Ca$_2$AlSn$_3$Ge$_4$ (Cm, No. 8); PET-MAD-S 1.6 (machine-learned potential) (remark: doubtful: it relaxed to a cell whose proportions differ from the given one's by over 8%); cell volume per atom 25 Å^3/atom
Hf$_2$ZnAl$_3$ (R$\bar{3}$m, No. 166); GGA-PBEsol; cell volume per atom 17 Å^3/atom
ordered MoSSe$_{0.5}$Te$_{0.5}$ (P1, No. 1); rVV10 (remark: doubtful: it relaxed to a cell whose proportions differ from the given one's by over 8%); cell volume per atom 21 Å^3/atom
Rh2Ni2Mg3In (Fmmm); PET-MAD-S 1.6 (machine-learned potential); cell volume per atom 15 Å^3/atom
Y$_4$Al$_2$O (I4/mmm, No. 139); MACE-MPA-0 (machine-learned potential); cell volume per atom 24 Å^3/atom
Ti$_2$WC$_2$Si (P6$_3$mc, No. 186); rSCAN; cell volume per atom 12 Å^3/atom
ScInCO (R-3m); MACE-MPA-0 (machine-learned potential); cell volume per atom 14 Å^3/atom
MoAs$_2$ (C2/m, No. 12), uniaxially strained by +3% along [001]; r²SCAN; cell volume per atom 17 Å^3/atom [experiment: unstrained MoAs2 (C2): volume = 16.77 Å³/atom (diffraction)]
FeZn$_2$Cu (P4/mmm, No. 123); PET-OMat-S (machine-learned potential); cell volume per atom 13 Å^3/atom
Zr$_2$HgI$_2$Br$_2$ (C2/m, No. 12); DFT-LDA (remark: doubtful: it relaxed to a cell whose proportions differ from the given one's by over 8%); cell volume per atom 28 Å^3/atom
AlBAs$_2$ (R3m, No. 160), (0001) biaxial strain, ε = +2%; GGA-PBEsol; cell volume per atom 19 Å^3/atom
Mo$_3$Ge$_4$Si$_2$ (C222, No. 21); r²SCAN; cell volume per atom 14 Å^3/atom